Task: estimate the PET-OMAD-S+D3(BJ) (machine-learned potential) result for MoSSe (P-3m1).
Answer: cell volume per atom 17.5 Å^3/atom

Q: What does HSE06 give for Sc₈AlInN₁₀ (P2/m) (+3% equibiaxial strain in (001)) (remark: doubtful: the step to a band edge, which was taken from another method's bands, may not hold here)?
A: The calculated minimum direct energy gap is 1.317 eV.

Task: estimate the PBE+D3(BJ) result for LiCd (P4/mmm) (in the LiZn lattice).
Answer: calculated band gap 0.00 eV

Q: What does PBE+D3(BJ) give for Ta₃WS₈ (Imm2) (+2.4% equibiaxial strain in (010))?
A: The a is 3.347 Å, the unit cell dimension b is 23.28 Å, the unit-cell edge length c is 5.799 Å, the mass density is 7.225 g/cm³, the average nearest-neighbour interatomic distance is 2.461 Å and the smallest first-neighbour distance of sulfur is 2.436 Å.

Q: What does LDA give for ordered Si₂.₅Ge₀.₅C₂ (R3m)?
A: The cell volume per atom is 11.8 Å^3/atom.

Task: estimate the PET-OMat-S+D3(BJ) (machine-learned potential) result for ordered Al₀.₅In₀.₅N (P4̄m2).
Answer: cell volume per atom 12.8 Å^3/atom

Task: estimate the r²SCAN result for NbC2 (P6/mmm).
Answer: electronic density of states near the Fermi level (within about 0.2 eV) 0.439 states/eV per atom and average electron speed at the Fermi level 8.160 10⁵ m/s

Q: What does PBEsol give for SnGeSi₂O₈ (P2/m)?
A: The hole conductivity effective mass (directional harmonic mean) is 1.351 m_e.

Q: What does PBEsol give for ScGa₃Al₂N₆ (P3m1) (remark: without LO-TO splitting)?
A: The highest optical phonon frequency at Γ is 781 cm^-1.

Q: What does rev-vdW-DF2 give for BC8 tin (uniaxial strain ε = +1% along [001])?
A: The electronic density of states near the Fermi level (within about 0.2 eV) is 0.318 states/eV per atom, the E_strained − E_unstrained is 0.475 meV per atom and the uniaxial stress (tension positive) is 0.422 GPa.

Q: What does PET-OMat-S (machine-learned potential) give for CaLa₄HgSe₈ (I4̄)?
A: The lowest zone-center optical phonon frequency (negative if imaginary) is 16.09 cm^-1.

Task: estimate the SevenNet-0 (machine-learned potential) result for anatase HfO2 (I41/amd).
Answer: cell volume per atom 14.2 Å^3/atom
As measured, HfO2 (P21/c) has a volume of 11.53 Å³/atom (diffraction).

Task: estimate the HSE06 result for a 2D slab of GeSb₂Se₂Te₂ (remark: doubtful: the step to a band edge, which was taken from another method's bands, may not hold here).
Answer: calculated band gap 0.85 eV

Q: What does PBEsol give for Cs₂ZnSeSO₆ (R3̄m) (+0.5% equibiaxial strain in (0001))?
A: The a is 5.549 Å, the unit-cell edge length c is 41.71 Å, the mass density is 4.821 g/cm³, the average nearest-neighbour interatomic distance is 1.953 Å, the smallest first-neighbour distance of cesium is 3.090 Å and the maximum first-shell Cs–neighbour separation r_max is 3.764 Å.

Task: estimate the PET-MAD-S 1.6 (machine-learned potential) result for Ti7NbC4 (R3m) (-1.2% biaxial strain in the (10-10) plane).
Answer: E_strained − E_unstrained 3.110 meV per atom and half-trace of the in-plane stress tensor (compression negative) -3.108 GPa

Task: estimate the PBEsol result for In3Ag5 (Pm).
Answer: average In-site bond length (12 nearest neighbors) 3.045 Å

Task: estimate the rev-vdW-DF2 result for GePbCSn (P3m1).
Answer: formation enthalpy 0.74 eV per atom

Q: What does RPBE give for zincblende titanium monocarbide?
A: The calculated minimum direct energy gap is 0.448 eV.

Q: What does HSE06@PBE give for Zn₂SnGeO₆ (R3) (ε_biax = +2.25% in the (0001) plane, all other strains zero)?
A: The calculated band gap is 3.26 eV.

Q: What does PBEsol give for K2SnGeCl6 (Pm) (-1.5% biaxial strain in the (100) plane)?
A: The electron effective mass is 1.18 m_e.

Task: estimate the PET-MAD-S 1.6 (machine-learned potential) result for Cd2Zn3SeTe4 (Imm2).
Answer: lowest zone-center optical phonon frequency (negative if imaginary) 31.75 cm^-1

Task: estimate the PBE result for Co₃NiGeSi₃ (R3) (+0.75% shear deformation between [112̄0] and [11̄00]).
Answer: electronic density of states near the Fermi level (within about 0.2 eV) 0.399 states/eV per atom

Task: estimate the GFN1-xTB (tight binding) result for ordered Sn₀.₂Si₀.₈C (I4̄m2) (-1.5% equibiaxial strain in (100)).
Answer: electron effective mass 0.44 m_e

Task: estimate the PBE result for a 2D slab of GeSSe (in the SnSSe lattice).
Answer: calculated minimum direct energy gap 0.513 eV

Q: What does MACE-MPA-0 (machine-learned potential) give for CdCr₂SiO₆ (P3̄m1) (remark: doubtful: it relaxed to a cell whose proportions differ from the given one's by over 8%; without LO-TO splitting)?
A: The highest optical phonon frequency at Γ is 735 cm^-1.

Task: estimate the PBEsol result for Cd₂Zn₃S₄Se (R3m).
Answer: cell volume per atom 22.0 Å^3/atom

Q: What does LDA give for ordered W₀.₅Mo₀.₅N (P3m1) (-2.4% equibiaxial strain in (0001))?
A: The electronic density of states near the Fermi level (within about 0.2 eV) is 0.354 states/eV per atom.

Q: What does PET-OMAD-S (machine-learned potential) give for InBPAs (Pmm2)?
A: The G_VRH is 39.99 GPa, the Hill-averaged Young's modulus is 104.4 GPa, the ν_H is 0.305, the Vickers hardness (empirical model) is 6.038 GPa, the isotropic aggregate V_P is 5.256 km/s and the shear sound speed (polycrystalline) is 2.783 km/s.

Task: estimate the PBE+U result for Eu₃Ni₆Si₂ (Im3̄m).
Answer: total magnetic moment per atom 1.98 μB/atom

Q: What does r²SCAN give for cadmium germanium arsenide (Aem2) (+1.6% equibiaxial strain in (100))?
A: The E_strained − E_unstrained is 4.380 meV per atom and the half-trace of the in-plane stress tensor (compression negative) is 1.741 GPa.

Q: What does LDA give for 2H-tungsten diselenide (uniaxial strain ε = +2% along [112̄0])?
A: The E_strained − E_unstrained is 4.715 meV per atom and the uniaxial stress (tension positive) is 3.768 GPa.

Task: estimate the HSE06@PBE result for a sheet of BiSbTe3.
Answer: calculated band gap 1.18 eV